Computed values

1. BaI2 (Fm-3m): HSE06 net spin moment 0.0 Bohr magnetons per atom
2. Mg16Hf15CoB64 (#191): r2SCAN (remark: the magnetic order is undecided) net spin moment 0.0 Bohr magnetons per atom
3. IrSb3 (#204): r2SCAN+rVV10 average volume per atom 25 Å³/atom [experimental value: volume 24.73 Å³/atom (diffraction)]
4. Hf6Os5Au2 (I4/mmm): r2SCAN formation energy per atom -0.7 eV/atom
5. Ga3V5O12 (#24): r2SCAN+U formation energy per atom -2.4 eV/atom
6. LiGdHg16Be2Se20 (#81), (102) surface plane: r2SCAN+rVV10 (remark: perhaps lowered by a distortion) E_surf 0.4 J/m2
7. Ag3Mg2AsO6 (#12): HSE06 calculated energy band gap 2.2 eV
8. NH4GeCl3 (#33), carriers: holes: HSE06 with spin-orbit coupling where it matters, at 300 K valence-band DOS effective mass md* from HSE06 0.67 m0
9. Sc2W5B7 (#63), (131) surface plane: r2SCAN E_surf 2.9 J/m2
10. nickeline (NiAs) (#194), (11-24) surface plane, nonmagnetic calculation: PBEsol E_surf 1.1 J/m2
11. BaCu4O4 (#125), (001) surface plane: r2SCAN E_surf 0.6 J/m2
12. SmBS3 (#33): HSE06 (remark: 4f levels left out) calculated energy band gap 3.3 eV